With r2SCAN+rVV10, we obtain for an A-Gd2O3(0001) slab (slab thickness = 5.8 Å) a net magnetic moment of 2.8 μB per atom.

With GGA-PBE, we obtain for Zn2GaAlIn2O8 (C2/m) a density of 5.893 g/cm³, a mean distance to the nearest neighbour of 2.010 Å, a lattice constant a of 10.62 Å, a lattice constant b of 6.236 Å, a lattice constant c of 6.066 Å and a β of the conventional cell of 124.8 °.

With GGA-PBE, we obtain for an Ag2GeS3(010) slab (Cmc2_1) (slab thickness = 3.5 Å) an ionization potential of 5.4 eV.

With r²SCAN, we obtain for a 2D slab of TiSn2Se6 (C2/m) (1L) an electron affinity of 5.8 eV.

With PET-MAD-S 1.6 (machine-learned potential), we obtain for Ga4Sb3Bi (Pmm2) a shear modulus (Hill average) of 27.52 GPa, a Young's modulus (Hill average) of 68.73 GPa, a Poisson's ratio (Hill average) of 0.249, a longitudinal speed of sound in a polycrystal of 3.714 km/s, a transverse speed of sound in a polycrystal of 2.148 km/s and an elastic Debye temperature of 229.3 K.

Calculations on an ordered Cd0.5Hg0.5S(11-20) slab (P3m1) (slab thickness = 4.2 Å) with HSE06@PBE yield an electron affinity of 3.7 eV.

With PBEsol0, we obtain for CsAgCl2 (P4/mmm) a calculated band gap of 3.6 eV. Measurements on CsAgCl2 (Cmcm) find a band gap of 4.17 eV (powder, UV-vis absorption).

Calculations on Br substituting for Se (site 3 of 4) in ordered WS0.5SeTe0.5 (P3m1) (25% Br doping) with vdW-DF-C09 yield a calculated gap between filled and empty levels of 0.000 eV.

Calculations on N substituting for O (next to 3 Mg and 3 Zn) in ordered Mg0.75Zn0.25O (R-3m) (site fraction 1/16) with GGA-PBEsol yield a substitution energy of 5.0 eV.

Calculations on a neutral missing Mo atom in LaMo6S8 (R-3) (30-atom simulation cell, with respect to the elemental phases) with SevenNet-l3i5 (machine-learned potential) yield a formation energy of 2.1 eV.

Calculations on the (010) surface of W3Ge2Si4 (C2/m) (4.6 Å film) with SCAN yield a work function of 4.8 eV.

With PBE0@PBE, we obtain for a zinc-blende Si0.5Ge0.5(110) slab (hydrogen-terminated film, 15.9 Å thick) an electron affinity of 3.0 eV.

Calculations on a CSi3(11-20) slab (P3m1) (slab thickness = 11.8 Å) with r²SCAN yield a density of states within about 0.2 eV of the Fermi level of 0.145 states/eV per atom.

With GGA-PBEsol, we obtain for a Ti3CN2(10-10) slab (P-3m1) (slab thickness = 10.4 Å) a surface energy of 3.4 J/m².

With GGA-PBEsol, we obtain for a TaNiSi(110) slab (F-43m) (slab thickness = 9.9 Å) a work function of 4.8 eV.

Calculations on the (010) surface of Mg5S3Se2 (Cm) (6.1 Å film) with HSE yield an electron affinity of 2.8 eV.